compound & symmetry & theory & remark & result & observed \\
\hline
L12 PdCo$_3$ & - & PBEsol & - & intraband plasma frequency ω$_p$ (isotropic average) 6.675 eV; ρ × λ (directional average) 5.415 10⁻¹⁶ Ω m²; alloy formation energy referenced to the Fm-3m phases of palladium and cobalt 60.82 meV atom⁻¹; Poisson's ratio (Voigt–Reuss–Hill average) 0.291; polycrystalline longitudinal sound velocity 5.995 km/s; speed of sound (shear waves, polycrystal) 3.254 km/s & - \\
L10 AuPd & - & LDA & - & intraband plasma frequency ω$_p$ (isotropic average) 6.560 eV; ħω_p,ab 6.766 eV; intraband plasma frequency ω$_p$ (E ∥ c) 6.128 eV; ρ × λ (directional average) 9.240 10⁻¹⁶ Ω m²; in-plane ρ$_0$ × λ (⊥ c) 8.255 10⁻¹⁶ Ω m²; c-axis resistivity–mean free path product 12.13 10⁻¹⁶ Ω m² & - \\
β-AlCo & - & PBEsol & - & intraband plasma frequency ω$_p$ (isotropic average) 4.045 eV; ρ × λ (directional average) 17.00 10⁻¹⁶ Ω m² & - \\
Pt & Fm-3m & PBE & - & intraband plasma frequency ω$_p$ (isotropic average) 8.445 eV; ρ × λ (directional average) 3.589 10⁻¹⁶ Ω m² & plasma energy 6.6 eV (300 K, infrared Drude fit) \\
cubic Pd & Fm-3m, #225 & WC & - & intraband plasma frequency ω$_p$ (isotropic average) 7.069 eV; ρ × λ (directional average) 4.290 10⁻¹⁶ Ω m² & plasma energy 5.67 eV (from infrared Drude fit, optical) \\
cubic K-Pb compound KPb$_3$ & Pm-3m, #221 & PBEsol & - & intraband plasma frequency ω$_p$ (isotropic average) 6.718 eV; ρ × λ (directional average) 10.07 10⁻¹⁶ Ω m² & - \\
rhombohedral RuSi (ruthenium silicide) & R-3m, #166 & PBEsol & doubtful & intraband plasma frequency ω$_p$ (isotropic average) 5.789 eV; ħω_p,ab 5.797 eV; intraband plasma frequency ω$_p$ (E ∥ c) 5.772 eV & - \\
L10 PdCu & P4/mmm, #123 & WC & - & intraband plasma frequency ω$_p$ (isotropic average) 5.710 eV; ħω_p,ab 5.738 eV; intraband plasma frequency ω$_p$ (E ∥ c) 5.651 eV; ρ × λ (directional average) 9.283 10⁻¹⁶ Ω m²; in-plane ρ$_0$ × λ (⊥ c) 9.174 10⁻¹⁶ Ω m²; c-axis resistivity–mean free path product 9.509 10⁻¹⁶ Ω m² & - \\
Ni & Fm-3m & PBEsol & doubtful & intraband plasma frequency ω$_p$ (isotropic average) 7.200 eV & plasma energy 4.9 eV \\
fcc Al & - & LDA & - & intraband plasma frequency ω$_p$ (isotropic average) 12.55 eV; ρ × λ (directional average) 4.967 10⁻¹⁶ Ω m² & plasma energy 14.75 eV (fcc, optical), product of resistivity and mean free path 7.6 10⁻¹⁶ Ω m² (single crystal, by Fuchs' model, residual resistivity against thickness) \\
FeW3 & Fm-3m & PBEsol & - & intraband plasma frequency ω$_p$ (isotropic average) 3.544 eV; ρ × λ (directional average) 18.34 10⁻¹⁶ Ω m²; alloy formation energy referenced to the Im-3m phases of tungsten and iron 165.0 meV atom⁻¹; Poisson's ratio (Voigt–Reuss–Hill average) 0.319; polycrystalline longitudinal sound velocity 5.085 km/s; speed of sound (shear waves, polycrystal) 2.620 km/s & - \\